1. vacancy-ordered double perovskite cesium tellurium bromide: r2SCAN0 volume 37.3 Å³ per atom [experiment: volume 35.85 Å³/atom (diffraction)]